[r²SCAN] C2In2Nb3Zr [P3m1, #156]: formation energy per atom = -0.6 eV/atom
[r2SCAN+U] Ba4Sr4PbFe4Sn2O16Cl6 [P-4m2]: shear elastic modulus = 20 GPa, elastic modulus (E) = 54 GPa
[r2SCAN+rVV10] F10Hf2O2Rb4 [C2/m, #12]: shear elastic modulus = 22 GPa, elastic modulus (E) = 57 GPa
[r2SCAN+rVV10] chalcopyrite AgInSe2 [I-42d], gap: HSE06, wavelength: 1550, thickness: 500: computed Kane energy at the minimum direct band gap = 2.31 eV
[HSE06 with spin-orbit coupling] HfTe5 [Pmmn]: HSE06+SOC band gap = 0.00 eV, HSE06 topological band gap = 0.00 eV
[r²SCAN] HgPd [P63/mmc, #194], (10-11) face: work function φ = 4.6 eV
[r²SCAN] IrNi3Zn4 [P4/mmm, #123]: line resistivity at 8 nm linewidth and 300 K (square cross-section, r2SCAN) = 21.5 μΩ-cm
[r2SCAN+rVV10] CdInSbTe [R3m, #160]: formation energy per atom = -0.3 eV/atom
[ensemble Monte Carlo (on r2SCAN's valleys corrected by HSE06)] CdO5Sn2 [C2/c, #15], bands: hse06, direction: fastest, kelvin: 300, field: 300, length: 50: maximum of the electron velocity–field curve = 2.70 10⁷ cm/s, field E at which electron v_d reaches 90% of v_max = 230 kV/cm, electron drift velocity at 300 kV/cm = 2.70 10⁷ cm/s, average electron energy at 300 kV/cm = 0.915 eV, electron ⟨v⟩ over the first 50 nm travelled at F = 300 kV/cm = 2.63 10⁷ cm/s, electron drift mobility in the field direction from Monte Carlo simulation = 290 cm2/V·s
[r²SCAN] Os2Th [P63/mmc, #194]: magnetic moment per atom = 0.0 μ_B/atom
[r²SCAN] BaCaZn2O4 [P21/c]: formation energy per atom = -2.3 eV/atom
[r2SCAN+rVV10] MoSe3TeW [Pmn21, #31]: computed band gap = 0.9 eV
[r²SCAN] BeP2 [Pna21]: formation energy per atom = -0.4 eV/atom
[AMSET without the carriers' screening of phonons (r2SCAN's bands fitted to HSE06's, with spin-orbit coupling)] InGaTe2 [R3m], temperature: 600, bands: hse06, carriers: electrons, doping: 19: AMSET-calculated electron mobility μ_e at 600 K = 133 cm2/V·s, AMSET-calculated n-type mobility at 600 K along the axis with the second-highest mobility = 129 cm2/V·s, relative contribution of polar optical phonons to electron scattering in the pure crystal at 600 K = 87 %, electron POP scattering rate at 600 K (undoped crystal) = 47.2 per ps, electron mobility at n = 10¹⁹ cm⁻³ and 600 K (AMSET) = 102 cm2/V·s, electron conductivity σ_n at 600 K (10¹⁹ electrons/cm³, AMSET) = 163 S/cm
[r2SCAN+rVV10] AgBa9Cd4Sb9 [Pmc21, #26]: shear elastic modulus = 21 GPa, elastic modulus (E) = 53 GPa
[r²SCAN] tetragonal O5PV2: magnetic moment per atom = 0.6 μ_B/atom; vs experiment: VP0.5O2.5 (alloy, C2/c): saturation moment per atom 0.0775 μB (2 K, magnetisation)
[r2SCAN+U] AgCu2O12Pb2V3 [I41/acd, #142]: ρ = 6.38 g/cm³, energy relative to competing phases = 33 meV atom⁻¹
[r2SCAN+rVV10] BaZnSiS4 [Ama2]: static ε_r = 8
[r2SCAN+rVV10] Al3As4In [I-42m, #121]: formation energy per atom = -0.5 eV/atom
[r²SCAN] Cd4Sn3 [R-3m]: ρ = 7.65 g/cm³, cohesive energy = 1.86 eV/atom, N(E_F) = 0.404 per eV per atom
[r²SCAN] Ca2Ta2O7 (calcium pyrotantalate) [P21, #4], temperature: 300: c-axis lattice thermal conductivity at 300 K from the Boltzmann transport equation with r2SCAN = 1.73 W/m·K
[r²SCAN] HfN2Sc [P63/mmc, #194]: intraband plasma energy at the r2SCAN level = 3.97 eV, line resistivity at 8 nm linewidth and 300 K (square cross-section, r2SCAN) = 39.3 μΩ-cm, phonon-limited resistivity at 77 K from the Ziman formula (r2SCAN) = 1.59 μΩ-cm, Drude momentum relaxation time at T = 300 K calculated with r²SCAN = 14.1 fs, phonon-limited temperature coefficient of resistivity α (r2SCAN, 300 K) = 0.478 % per K, r2SCAN electrical resistivity anisotropy ratio (max/min) = 1.18
[r2SCAN+U] Y5V2O12 [P-1]: formation energy per atom = -3.5 eV/atom
[HSE06, with r2SCAN's spin-orbit correction] chalcopyrite CuBSe2 [I-42d], wavelength: 412, thickness: 2000, diameter: 80, bias: 5, gap: HSE06, bands: semilocal: computed photodiode E_g = 2.36 eV